BaSrNi2Zn2Ge4 (space group C222) (at 4 GPa) was studied in HSE06, where its volume equals 18.5 Å³ per atom.
SiCoGe (space group Pnma) (-1% uniaxial strain along [010]) was studied in PBEsol, where its volume equals 13.8 Å³ per atom.
Within PBEsol, Ba2ZnSeO6 (space group Fm-3m) (+1.2% uniaxial strain parallel to [001]) is found to have a volume of 12.6 Å³ per atom.
Within r2SCAN, Sr3NiAs2O9 (space group P-3m1) is found to have a volume of 11.4 Å³ per atom.
Rb2NaZnF6 (space group Fm-3m) was studied in PET-MAD-S 1.6 (machine-learned potential), where its volume equals 14.8 Å³ per atom.
Within MACE-MPA-0 (machine-learned potential), CoNi3SiGe (space group P3m1) (under 9 GPa pressure) is found to have a volume of 10.8 Å³ per atom.
Al8C2S7O (space group Cm) (+0.75% biaxial strain in the (010) plane) was studied in MACE-MPA-0 (machine-learned potential), where its volume equals 19.2 Å³ per atom.
Within PBEsol, Hf2Cu2SnSiAs2 (space group P-4m2) is found to have a volume of 16.5 Å³ per atom.
Pd2AgCu2In (space group P-6m2) (under 8 GPa pressure) was studied in PET-OMat-S (machine-learned potential), where its volume equals 14.7 Å³ per atom.
Within WC, AuPbAs (space group P213) is found to have a volume of 24.0 Å³ per atom.
Within PET-OMat-S (machine-learned potential), Pb3Hg2S4Se (space group I-4m2) is found to have a volume of 33.2 Å³ per atom.
Ti3Mo2Al (space group P4/mmm) was studied in HSE06, where its volume equals 15.9 Å³ per atom.
Y2AsSb (space group P-3m1) was studied in PBEsol, where its volume equals 26.6 Å³ per atom.
Be2Si2P3As (space group C2) was studied in SCAN+rVV10, where its volume equals 17.0 Å³ per atom.
Within r2SCAN, Pb4CdS3Se2 (space group R3m) ((11-20) biaxial strain, ε = -0.75%) is found to have a volume of 26.2 Å³ per atom.
La4Al2O (space group I4/mmm) was studied in mBEEF, where its volume equals 28.6 Å³ per atom.
Within PET-MAD-S 1.6 (machine-learned potential), Cu3AsTe4 (space group Pmn21) is found to have a volume of 26.7 Å³ per atom.
Within r2SCAN, Li2SrGeSe4 (space group I-42m) (at 2 GPa) is found to have a volume of 23.1 Å³ per atom.
Zr2Co2Ag (space group P4/mbm) was studied in r2SCAN+rVV10, where its volume equals 16.0 Å³ per atom.
Zr4Ta2SiC4 (space group C2/m) (under 8 GPa pressure) was studied in SevenNet-l3i5 (machine-learned potential), where its volume equals 14.1 Å³ per atom.
Within r2SCAN+D3(BJ), C6H4Br2S (space group P21/c) (under 0.5 GPa pressure) is found to have a volume of 13.6 Å³ per atom. Measurements on C6H4Br2S (P21/c) at ambient pressure find a volume of 14.62 Å³/atom (173 K, diffraction).
O1-NiO2 (space group P-3m1) (+1.5% uniaxial strain along [0001]) was studied in rVV10 (remark: doubtful: it relaxed to a cell whose proportions differ from the given one's by over 8%), where its volume equals 10.1 Å³ per atom.
carbon dioxide (space group P42/mnm) (under 2 GPa pressure) was studied in HSE06+D3, where its volume equals 12.9 Å³ per atom. In experiments on CO2 (Pa-3) at ambient pressure, the volume is 14.82 Å³/atom (150 K, diffraction).
Hf6AlGaN2 (space group Amm2) (-0.8% uniaxial strain parallel to [001]) was studied in PBEsol, where its volume equals 16.1 Å³ per atom.